BaSrCdLaTe4 in P2/m by PET-OMat-S (machine-learned potential) → incompressibility 31 GPa
Ni₉PdCo₂ in P4/mmm, tetragonal by EAM (force field) → incompressibility 174 GPa
Ta2NbAl5 in I4/mmm by PET-OMAD-S (machine-learned potential) → incompressibility 134 GPa
HfCdTlKS₄ in I222, orthorhombic by PET-OMat-S+D3(BJ) (machine-learned potential) → incompressibility 29 GPa
Ni₂YO₆ in P3̄1m, trigonal by PET-OMat-S (machine-learned potential) → incompressibility 152 GPa
Pt₃Nb in Pm3̄m, cubic by hybrid DFT (HSE06) → incompressibility 276 GPa
ordered ZrCuGe₀.₅Si₀.₅Sb in P4̄m2, tetragonal by hybrid DFT (HSE06) → incompressibility 108 GPa
MoIn₂O₆ in I4̄2m, tetragonal by DFT (PBEsol) → incompressibility 146 GPa
alpha-YSF in P4/nmm by hybrid DFT (HSE06) → incompressibility 112 GPa
GaCdCsP₂ in C2/m, monoclinic by PET-MAD-S 1.6 (machine-learned potential) → incompressibility 29 GPa
Pd₆Si in P4/mmm, tetragonal by PET-OMat-S (machine-learned potential) → incompressibility 156 GPa
ZnPt₂CaGe in P4/nmm, tetragonal by PET-OMat-S (machine-learned potential) → incompressibility 102 GPa
Na₂CsAs in R3̄m, rhombohedral by DFT (r2SCAN) → incompressibility 13 GPa
Ag2TiN2 in P-3m1 by HISS → incompressibility 156 GPa
Bi₄CuAu₄ in I4̄2m, tetragonal by DFT (PBEsol) → incompressibility 88 GPa
NiCu in Pmma, orthorhombic by DFT (r2SCAN) → incompressibility 194 GPa
InPd₅Co₄ in P4/mmm, tetragonal by MACE-MPA-0 (machine-learned potential) → incompressibility 164 GPa
Ta2Co9Ni in P4/mmm by SevenNet-0 (machine-learned potential) → incompressibility 207 GPa
CsHSb₂MoO₉ in P2₁/c, monoclinic by DFT (PBEsol) → incompressibility 33 GPa
Ti₂S in P6₃/mmc, hexagonal by DFT (PBEsol) → incompressibility 136 GPa
Zn₃Hg₃S₂Se₄ in P3m1, trigonal by DFT (PBEsol) → incompressibility 60 GPa
SnGa₂Co₂ in P3̄m1, trigonal by DFT (r2SCAN) → incompressibility 145 GPa
SnLa₂N₂Se₂ in I4/mmm, tetragonal by DFT (PBEsol) → incompressibility 96 GPa
GaMn₂Re in Fm3̄m, cubic by AM05 → incompressibility 288 GPa
BaRuO3 in P21/m, on the lattice of SrRuO3 by HSEsol → incompressibility 217 GPa
Pd₄Mo in R3̄m, rhombohedral by MACE-MPA-0 (machine-learned potential) → incompressibility 172 GPa
Ni₃Pd₃Co in R3m, rhombohedral by SevenNet-0 (machine-learned potential) → incompressibility 178 GPa
Zn₂Hg₂BeS₅ in C222₁, orthorhombic by PET-OMAD-S (machine-learned potential) → incompressibility 71 GPa
BiGaCdSe in R3m, rhombohedral by DFT (r2SCAN) → incompressibility 46 GPa
IrInS4 in P2/m, on the lattice of IrAuS4 by PET-MAD-S 1.6 (machine-learned potential) → incompressibility 56 GPa
B2 TiCo in Pm-3m by DFT (LDA) (remark: doubtful) → incompressibility 214 GPa [experimental value: bulk modulus 154 GPa]
SrPb5Te6 in C2/m by PET-MAD-S 1.6 (machine-learned potential) → incompressibility 39 GPa